crystal & symmetry & case & functional & computed lowest direct bandgap [eV] & lab value \\
\hline
Zn$_3$CdO$_4$ & P-4m2 & [001] axis strained by +1%, remaining dimensions unchanged & r2SCAN & 0.641 & Zn3CdO4 (alloy, P63mc): band gap = 2.46 eV (film, near-band-edge luminescence) \\
Al$_2$GaInN$_4$ & C2/m & at a pressure of 2.5 GPa & HSE06 & 3.555 & - \\
aluminium trichloride & R-3 & pressure: 3 GPa & HSE06+D3(BJ) & 6.973 & - \\
Sc2PbTiO6 & R3 & +2.4% biaxial strain in the (0001) plane & HSE06 & 3.920 & - \\
Sc2H2ClBr3 & P3m1 & - & LDA & 2.608 & - \\
SrCaZrPbO₆ & R3 & uniaxial ε_[11̄00] = +1.6%, ε⊥ = 0 & HSEsol+SOC & 3.896 & - \\
ScSeF & C2/m & +2.25% equibiaxial strain in (001) & GW (G₀W₀@r²SCAN) & 3.413 & - \\
Al$_3$BN$_2$P$_2$ & Pm & - & r2SCAN & 0.283 & - \\